{"compound": "TlNaCs2H6", "space_group": "Fm-3m", "method": "hybrid DFT (HSE06)", "calculated band gap Eg [eV]": 1.06}
{"compound": "GaPO4", "space_group": "I-4", "lab value": "GaPO4 (P3121): band gap 7.1 eV", "method": "hybrid DFT (HSE06)", "calculated minimum direct band gap [eV]": 7.10}